Q: What does DFT (PBEsol) give for NaLaAl₂Ge₂ [Pmm2, orthorhombic]?
A: The density of states within about 0.2 eV of the Fermi level is 0.350 states/eV per atom.

Task: estimate the DFT (PBE) result for CaCuO2 [Cmcm] (on the lattice of SrCuO2).
Answer: density of states within about 0.2 eV of the Fermi level 0.193 states/eV per atom

Q: What does DFT (PBE) give for TiMoC [R3m, rhombohedral]?
A: The density of states within about 0.2 eV of the Fermi level is 0.738 states/eV per atom, the mean Fermi velocity is 2.553 10⁵ m/s, the Drude plasma energy (mean over directions) is 3.314 eV, the Drude plasma energy (in the basal plane) is 3.212 eV, the Drude plasma energy (along c) is 3.508 eV and the resistivity times mean free path, ρλ (mean over directions) is 13.71 10⁻¹⁶ Ω m².

Q: What does RPBE give for BaMgBiCl [P4/nmm, tetragonal]?
A: The density of states within about 0.2 eV of the Fermi level is 0.239 states/eV per atom.

Task: estimate the DFT (PBE) result for Pb3Si5 [P3m1] (on the lattice of Pb3Ge5).
Answer: density of states within about 0.2 eV of the Fermi level 0.304 states/eV per atom

Q: What does RPBE give for HgBa2FeO4 [P4/mmm] (remark: doubtful)?
A: The density of states within about 0.2 eV of the Fermi level is 0.181 states/eV per atom and the spin polarisation near the Fermi level is -10.67 %.

In experiments on CuMnAs (Pnma), the ordered moment is 4.3 μB (for Mn, give or take 0.2, at 6 K, by neutron diffraction, on a single crystal of Cu₀.₉₈Mn₀.₉₆As).
Task: estimate the DFT (PBEsol) result for CuMnAs [Pmm2, orthorhombic] (+1% equibiaxial strain in (001)).
Answer: density of states within about 0.2 eV of the Fermi level 0.616 states/eV per atom, spin polarisation near the Fermi level 11.84 %, largest spin moment on one atom 3.287 μB, energy relative to the unstrained cell 1.339 meV/atom and mean in-plane stress, positive in tension 1.790 GPa

Task: estimate the DFT (PBEsol) result for AgAu₂Sn [R3m, rhombohedral] (at the lattice parameters of AgCu₂Sn).
Answer: density of states within about 0.2 eV of the Fermi level 0.243 states/eV per atom

Task: estimate the WC result for AuCu3-type MgPd₃.
Answer: density of states within about 0.2 eV of the Fermi level 0.950 states/eV per atom

Task: estimate the r2SCAN meta-GGA result for body-centered cubic columbium.
Answer: density of states within about 0.2 eV of the Fermi level 1.448 states/eV per atom and mean Fermi velocity 5.855 10⁵ m/s

Task: estimate the DFT (PBEsol) result for CrFeAl₂Ge₂ [P-4m2, tetragonal] (+3% biaxial strain in (100), no Poisson relaxation).
Answer: density of states within about 0.2 eV of the Fermi level 0.458 states/eV per atom, spin polarisation near the Fermi level -37.20 %, largest spin moment on one atom 1.917 μB, energy relative to the unstrained cell 24.08 meV/atom and mean in-plane stress, positive in tension 8.368 GPa

Q: What does DFT (PBE) give for In₂CO [R-3m, rhombohedral] (uniaxial strain ε = -0.8% along [0001])?
A: The density of states within about 0.2 eV of the Fermi level is 0.196 states/eV per atom, the mean Fermi velocity is 4.815 10⁵ m/s, the energy relative to the unstrained cell is 0.548 meV/atom and the uniaxial stress, positive in tension is -1.539 GPa.

Task: estimate the DFT (PBE) result for MnP-type NiSi [Pnma] (+2% uniaxial strain along [001]).
Answer: density of states within about 0.2 eV of the Fermi level 0.312 states/eV per atom, energy relative to the unstrained cell 1.925 meV/atom and uniaxial stress, positive in tension 2.056 GPa

Q: What does r2SCAN meta-GGA give for Fe₂Co₃Cu₃ [P4mm, tetragonal]?
A: The density of states within about 0.2 eV of the Fermi level is 0.644 states/eV per atom, the spin polarisation near the Fermi level is -60.29 % and the largest spin moment on one atom is 3.004 μB.

Task: estimate the DFT (PBEsol) result for RbCl3 [I4/mmm].
Answer: density of states within about 0.2 eV of the Fermi level 1.475 states/eV per atom and mean Fermi velocity 2.352 10⁵ m/s

Task: estimate the DFT (PBE) result for hcp titanium (external pressure of 12 GPa).
Answer: density of states within about 0.2 eV of the Fermi level 1.003 states/eV per atom and mean Fermi velocity 2.873 10⁵ m/s